Calculated properties

tetragonal Na3SbS4 (P-421c), (100) surface, 10.6 Å film
functional: DFT-r2SCAN
IP: 6.45 eV

Na₄GaI₅ (C2/m, monoclinic), (010)-oriented surface, t_film = 9.1 Å
functional: DFT-r2SCAN
IP: 5.38 eV

Zn3Sb2 (P-1), (100) surface, 8.4 Å film
functional: DFT-HSE06
IP: 4.64 eV

SiSTe (P21/c), sheet, 2 layers
functional: TASK
IP: 5.92 eV

Ca₂SnTe₃ (P3̄m1, trigonal), (112̄0)-oriented surface, t_film = 13.4 Å
functional: DFT-r2SCAN
IP: 4.41 eV

ThNAt (P4/nmm), sheet, 3 layers
functional: MS0
IP: 5.69 eV

ordered Cd₀.₅Zn₀.₅S (P4̄m2, tetragonal), (100)-oriented surface, t_film = 17.7 Å
functional: MS-B86bl
IP: 5.91 eV

KSrSb (P6₃/mmc, hexagonal), (112̄0)-oriented surface, t_film = 11.5 Å
functional: DFT-r2SCAN
IP: 2.86 eV

low-temperature CrI₃, atomically thin sheet, 1L
functional: rVV10
IP: 5.85 eV

LaAgOSe (P4/nmm, tetragonal), (100)-oriented surface, t_film = 4.1 Å
functional: HISS
IP: 5.22 eV

post-perovskite CaSnO₃, (110)-oriented surface, t_film = 9.0 Å
functional: DFT (LDA)
IP: 6.02 eV
experiment: CaSnO3 (Pnma): ionisation energy 8.305 eV (film, 12 nm, in situ UPS)

Ag₂CrGaF₈ (Cmmm, orthorhombic), (010)-oriented surface, t_film = 11.4 Å
functional: HISS
IP: 8.90 eV

CdAs2 (P21/c), (001) surface, 4.1 Å film
functional: DFT-PBEsol
IP: 5.16 eV

SrHgPb (P63mc), (11-20) surface, 10.0 Å film
functional: DFT-HSE06
IP: 3.40 eV

CaZnAsH (R3̄m, rhombohedral), (112̄0)-oriented surface, t_film = 10.2 Å
functional: DFT-PBEsol
IP: 4.04 eV

MoO₂Cl₂ (Cc, monoclinic), atomically thin sheet, layer count 2
functional: r2SCAN+rVV10
IP: 8.36 eV